Computed values

Within Tersoff (force field), wurtzite SiGe (space group #186) (-1.2% uniaxial strain parallel to [0001]) (remark: without LO-TO splitting) is found to have an ω$_{max}$(Γ) of 455 1/cm. Experiment gives Si0.5Ge0.5 (diamond-type random alloy, Fd-3m) a highest zone-centre phonon of 490 cm⁻¹ (film, 300 K, Raman scattering). Within SevenNet-0 (machine-learned potential), Cu$_3$Al$_3$InSc$_2$O$_{12}$ (space group #8) (remark: without LO-TO splitting) is found to have an ω$_{max}$(Γ) of 654 1/cm. hcp Al (space group #194) ((0001) plane strained biaxially by -2.4%) was studied in MEAM (force field) (remark: without LO-TO splitting), where its ω$_{max}$(Γ) equals 289 1/cm. Within GFN1-xTB (tight binding), Al6PAs5 (space group P3m1) (remark: without LO-TO splitting) is found to have an ω$_{max}$(Γ) of 420 1/cm. SnSi$_5$ (space group #44) ((001) plane strained biaxially by -2%) was studied in DFT-PBEsol (remark: without LO-TO splitting), where its ω$_{max}$(Γ) equals 510 1/cm. Sr$_2$SbCl (space group #156) was studied in PET-OMat-S (machine-learned potential) (remark: without LO-TO splitting), where its ω$_{max}$(Γ) equals 168 1/cm. Within PET-OMat-S (machine-learned potential), Ni$_4$FeMn$_3$ (space group #123) (remark: without LO-TO splitting) is found to have an ω$_{max}$(Γ) of 256 1/cm. Within PET-OMAD-S (machine-learned potential), GaK$_2$BO$_4$ (space group #216) (remark: without LO-TO splitting) is found to have an ω$_{max}$(Γ) of 1012 1/cm. Mg2Cd3Hg3Te8 (space group P222) was studied in PET-OMAD-S+D3(BJ) (machine-learned potential) (remark: without LO-TO splitting), where its ω$_{max}$(Γ) equals 266 1/cm. Within DFT (LDA), Al$_2$NP (space group #187) (remark: without LO-TO splitting) is found to have an ω$_{max}$(Γ) of 752 1/cm. Within DFT-PBE, baddeleyite-type TiO$_2$ (remark: without LO-TO splitting) is found to have an ω$_{max}$(Γ) of 761 1/cm. Experimentally, TiO2 (rutile, P42/mnm) has a highest zone-centre phonon of 826 cm⁻¹ (Raman-active B2g mode). Within SevenNet-0 (machine-learned potential), Cu4Zn4AsP3 (space group P-43m) (remark: without LO-TO splitting) is found to have an ω$_{max}$(Γ) of 272 1/cm. Within DFT-PBEsol, GeSiO4 (space group Cmmm) (+1% biaxial strain in the (001) plane) (remark: without LO-TO splitting) is found to have an ω$_{max}$(Γ) of 853 1/cm. Bi$_2$O$_2$Se (space group #139) (+4.5% uniaxial strain parallel to [001]) was studied in DFT (LDA) (remark: without LO-TO splitting), where its ω$_{max}$(Γ) equals 440 1/cm. Al$_2$ScLaO$_6$ (space group #164) was studied in SevenNet-0 (machine-learned potential) (remark: without LO-TO splitting), where its ω$_{max}$(Γ) equals 829 1/cm. Within MACE-MPA-0 (machine-learned potential), InAlN2 (space group P3m1) (+1% uniaxial strain along [0001]) (remark: without LO-TO splitting) is found to have an ω$_{max}$(Γ) of 695 1/cm.